DFT results

ordered Zr3.5Ti0.5CoAg3 [I4mm, #107]
functional: EAM (force field)
bulk modulus: 119 GPa

(110)-oriented Ag4 Al1 Sc5 surface [P4/mmm, #123], 9.6 Å thin film
functional: r²SCAN
work function: 3.7 eV

MgRhIn2 [Cmcm], (001) surface, 16.8 Å film
functional: HSEsol
density of states within about 0.2 eV of the Fermi level: 0.410 states/eV per atom

Fe1 P1 Ta1 [Pnma, #62]
functional: AM05
density of states within about 0.4 eV of the Fermi level: 0.427 states/eV per atom

Ag1 Ca2 Ni3 Sb4 [P-4m2, #115], point defect V(Sb)^× (site 2 of 3), 30 atoms per supercell, pure elements as reference
functional: PET-OMAD-S (machine-learned potential)
formation energy: 1.5 eV

Cd1 Rb2 Sn1 [Cmcm, #63]
functional: r²SCAN
lattice constant a: 11.43 Å
lattice constant b: 8.734 Å
lattice constant c: 6.727 Å
density: 3.977 g/cm³
mean distance to the nearest neighbour: 3.331 Å
mean distance from Cd to its 2 nearest neighbours: 2.780 Å

Al1 Ba1 Mg1 Pd1 [R3m, #160], point defect Pb(Al), substitution level 1/8
functional: MS-PBEl
density of states within about 0.4 eV of the Fermi level: 0.682 states/eV per atom

(11-20)-oriented ordered Cd0.25Zn0.75Se0.75Te0.25 surface [P3m1, #156], 8.2 Å thin film
functional: GGA-PBEsol
surface energy: 0.2 J/m²

Nb1 Ru3 Ta2 [P4/mmm, #123]
functional: r²SCAN
density of states within about 0.4 eV of the Fermi level: 0.722 states/eV per atom

Lu1 Mg3 N3 O3 Sc2 [C2/m, #12]
functional: HISS
longitudinal speed of sound in a polycrystal: 8.465 km/s
transverse speed of sound in a polycrystal: 5.230 km/s
elastic Debye temperature: 774.4 K

Ni2 Pd1 [P-3m1, #164]
functional: GGA-PBEsol
remark: without LO-TO splitting
highest zone-center phonon: 296 cm⁻¹

GaAs [P42/mnm]
functional: LDA
volume: 24 Å³ per atom
measured: GaAs (F-43m): volume 22.59 Å³/atom (diffraction)

Ag1 Bi1 Sn1 [F-43m, #216], point defect Sn(Ag)^×, 24 atoms per supercell, pure elements as reference
functional: r²SCAN
formation energy: 0.4 eV

TaNb4Se2S2 [C2/m], neutral Ta-on-Se antisite, 27-atom cell, from the pure elements
functional: GGA-PBEsol
formation energy: 4.0 eV

La1 Ni2 Sc1 Sn2 [C2/m, #12]
functional: r²SCAN+rVV10
density of states within about 0.4 eV of the Fermi level: 0.515 states/eV per atom

AlIn2Ga5As7Sb [Pm]
functional: r²SCAN
formation energy: -0.4 eV per atom

potassium hexafluoroplatinate(V) (KPtF6) [R-3m, #166]
functional: r²SCAN
lattice constant a: 7.505 Å
lattice constant c: 7.282 Å

tetragonal bismuth oxide bromide, point defect V(Br)^×, 24 atoms/cell
functional: HSE06+D3(BJ)
remark: doubtful
net spin moment of the cell: 0.250 μB
largest spin moment on one atom: 0.016 μB

ordered MoSe0.5Te1.5 [P1, #1], point defect I(Se) (site 1 of 2), substitution level 1/4
functional: vdW-DF2
calculated widest gap near the Fermi level: 0.384 eV
calculated gap between filled and empty levels: 0.000 eV

In3Ga5Sb8 [P3m1]
functional: GGA-PBEsol
calculated gap between filled and empty levels: 0.000 eV

calcium tungsten oxide (CaWO4) [C2/c, #15], point defect W(i)^×, 24 atoms/cell
functional: HSE
calculated gap between filled and empty levels: 2.179 eV

Ga1 Si1 Sr1 [P-6m2, #187], point defect Al(Ga), substitution level 1/8
functional: r²SCAN
lattice constant a: 4.189 Å
lattice constant c: 4.740 Å
mean distance from the doped site to its 3 nearest neighbours: 2.429 Å
change in volume per atom: 0.588 %

Al4 Pt7 Sn1 [Cm, #8], middle pair
functional: r²SCAN
remark: doubtful: the reference from which the result counts may be unsound
interaction energy of the pair (negative for attraction): 0.210 eV

ordered Sn0.5Ge0.5 [P-4m2, #115], point defect Mn(Sn) (site 1 of 2), substitution level 1/16
functional: vdW-DF-cx
remark: doubtful: it includes the strain energy of another functional's geometry
substitution energy: 1.6 eV

Ba1 F6 Mo1 [R-3m, #166]
functional: r²SCAN
formation energy: -3.3 eV per atom

(100)-oriented Ag3 Au2 Cu2 surface [Cmmm, #65], 10.2 Å thin film
functional: HSE03
work function: 4.3 eV

Sb2 Se2 Te1 [Cm, #8]
functional: HSE06+D3
lattice constant a: 7.090 Å
lattice constant b: 4.093 Å
lattice constant c: 10.15 Å
density: 6.136 g/cm³
mean distance to the nearest neighbour: 2.889 Å
mean distance from Te to its 3 nearest neighbours: 2.942 Å

(010)-oriented ordered In0.5Ga0.5P0.75As0.25 surface [Cm, #8], 4.0 Å thin film
functional: HSE
ionization energy: 6.1 eV

Nb1 Ta1 V1 W1 [F-43m, #216]
functional: GGA-PBEsol
density of states within about 0.2 eV of the Fermi level: 1.220 states/eV per atom
mean Fermi velocity: 5.208 10⁵ m/s

(100)-oriented Ir1 S1 Sb1 surface [Pca21, #29], 9.0 Å thin film
functional: r²SCAN
electron affinity: 4.7 eV

MgC2 [P42/mnm]
functional: LDA
calculated widest gap near the Fermi level: 2.463 eV
calculated gap between filled and empty levels: 2.463 eV

HfZrSnS6 [R3], sheet, 1 layer
functional: rVV10
ionization energy: 6.8 eV